First-principles data

When ZnO (P63mc) is measured, the volume is 11.90 Å³/atom (293 K, diffraction).
Q: What does PBEsol give for rocksalt ZnO?
A: The volume is 10 Å³ per atom.